Simulation summary

* 2H-WS2, ε_biax = +1% in the (0001) plane: rev-vdW-DF2 lowest ω_opt(Γ) (< 0 if imaginary) 26.23 cm^-1, directionally averaged lattice thermal conductivity κL at room temperature 117.3 W m⁻¹ K⁻¹, in-plane (⊥ c) lattice thermal conductivity at room temperature 174.4 W m⁻¹ K⁻¹, phonon thermal conductivity along the c-axis at room temperature 3.169 W m⁻¹ K⁻¹, lattice thermal conductivity (κxx + κyy + κzz)/3 at room temperature with one isotope per element 163.2 W m⁻¹ K⁻¹ [expt.: unstrained WS2 (P63/mmc): thermal conductivity = 53 W/(m K) (bilayer), thermal conductivity = 124 W/(m K) (in the basal plane, 295 K), thermal conductivity = 1.7 W/(m K) (along c, 295 K)]